PET-MAD-S 1.6 (machine-learned potential) predicts that BrClF2K2 in Fmm2, #42 has a volume of 23.0 Å³ per atom.

MACE-MPA-0 (machine-learned potential) gives Cr3Fe intermetallic in R-3m, #166 a volume of 11.7 Å³ per atom.

MACE-MPA-0 (machine-learned potential) predicts that La3NiPt2Sn2Zn in Amm2, #38 has a volume of 23.0 Å³ per atom.

Measurements on Sc2Te3 (Fddd) find a volume of 29.41 Å³/atom (298 K, diffraction). DFT (PBEsol) predicts that scandium telluride (Sc2Te3) in R-3c, #167 has a volume of 29.2 Å³ per atom.

MS0 gives MoRu3 intermetallic in P6_3/mmc, #194 a volume of 13.9 Å³ per atom.

In experiments on OSr (Fm-3m), the volume is 17.19 Å³/atom (298 K, diffraction). DFT (PBEsol) gives rock-salt OSr in Fm-3m, #225 a volume of 16.8 Å³ per atom.

DFT (PBEsol) gives lead cadmium sulfide (Pb3Cd2S5) in C2/m, #12 a volume of 23.3 Å³ per atom.

r2SCAN meta-GGA predicts that Cs2CuBrCl6 in I4/mmm has a volume of 30.6 Å³ per atom.